First-principles data

AISe (AgInSe2) in R3m, no. 160, (11-20)-oriented surface, 4.3 Å film by HSE03 (remark: doubtful: this k-mesh is coarse for a metal) -> ionization potential 6.31 eV
HfFeCoGa in F-43m, no. 216, Ge-for-Ga substitution, 1 in 8 by HSE06 -> density of states within about 0.4 eV of the Fermi energy 0.522 states/eV per atom
strontium trisulfide (SrS3) in Aea2, no. 41, (100)-oriented surface, 6.7 Å film by MS-B86bl -> calculated band gap 1.71 eV
Pt2NiCu3 (001) surface in I41/amd, no. 141, 16.5 Å film by r2SCAN+rVV10 -> density of states within about 0.2 eV of the Fermi energy 0.952 states/eV per atom
ordered Mg0.25Zn0.75Se0.75Te0.25 in P3m1, no. 156, Sb-for-Te substitution, 1 in 4 by r2SCAN+D4 (remark: doubtful: it includes the strain energy of another functional's geometry) -> substitution energy 1.51 eV
ordered Ga0.6Al0.4P0.6Sb0.4 in R3m, no. 160 by PBEsol -> density of states within about 0.4 eV of the Fermi energy 0.057 states/eV per atom
ordered Sn0.125Ge0.875 in R3, no. 146 by r2SCAN+SOC -> density of states within about 0.4 eV of the Fermi energy 0.202 states/eV per atom
TlMnSbI6 in P312, no. 149, neutral I-site vacancy, 27-atom cell by PBEsol+DMFT -> largest screened d-shell local moment in the paramagnetic phase 4.872 μ_B, maximum instantaneous local moment of a d shell 4.885 μ_B
ScCo6Ge4Si2 in P6/mmm, no. 191 by PBEsol -> bulk modulus B 194 GPa
AgBS2, thin (100)-oriented layer, about 13 Å thick (on the ordered crystal's own axes), with Se for the outermost S by SCAN+rVV10 -> electron affinity χ 4.21 eV
Rb2LiAlF6 in P-3m1, (11-20) surface, 5.9 Å film by HSE06 -> average nearest-neighbour interatomic distance 1.997 angstrom, film thickness measured between the outermost atomic centers 4.998 angstrom, minimum nearest-neighbour distance 1.814 angstrom
LaPd4Ag2 in I4/mmm, no. 139, neutral La-site vacancy, 28-atom cell, from the pure elements by r2SCAN -> defect formation energy 5.21 eV
TiRhAs, (110) film, about 8 Å thick (on the ordered crystal's own axes), with Bi for the outermost As by LDA (remark: doubtful) -> WF 4.39 eV
ordered Mg0.5Zn0.5O in P4/nmm, no. 129 by HSE06 -> calculated minimum vertical band gap 4.781 eV; vs experiment: Mg0.5Zn0.5O (alloy, P63mc): band gap = 4.5 eV (film)
YTa2N4 in Cmcm, no. 63, neutral C at an interstitial site, 42-atom cell, from the pure elements by r2SCAN -> defect formation energy 2.66 eV
Y5HfN6 in C2/m, no. 12 by optB88-vdW -> density of states within about 0.4 eV of the Fermi energy 0.125 states/eV per atom
Ba2Au3Ga4Ge in P-4m2, no. 115, neutral Au-site vacancy (4-fold site), 30-atom cell by PBEsol -> density of states within about 0.4 eV of the Fermi energy 0.469 states/eV per atom
MgY2F8 in C2/m, (001) surface, 8.6 Å film by WC -> ionization potential 7.90 eV
SrAu2Ga2Sn in P-3m1 by HSE12s -> calculated band gap 0.00 eV
La3RhZn3SnGe in P-6 by PET-MAD-S 1.6 (machine-learned potential) -> average volume per atom 22.9 Å³/atom
Nb4BSi in P4/mcc by PBEsol -> single-crystal elastic constant C33 349.7 GPa, single-crystal elastic constant C44 151.4 GPa, Hill-averaged Poisson ratio 0.247, polycrystalline longitudinal elastic wave velocity vl 7.149 km/s, isotropic aggregate VS 4.145 km/s, elastic-constant Debye temperature TD 559.2 K
Hf2Au3Cu, thin (110)-oriented layer, about 7 Å thick, with Pd for the outermost Au by HSE06 -> density of states within about 0.2 eV of the Fermi energy 0.462 states/eV per atom
ordered InP0.4As0.6 in I-4m2, no. 119 by PET-OMat-S+D3(BJ) (machine-learned potential) -> average volume per atom 27.3 Å³/atom
CsAlTe2 in I4/mcm, (100) surface, 9.0 Å film by PBEsol -> electron affinity χ 2.92 eV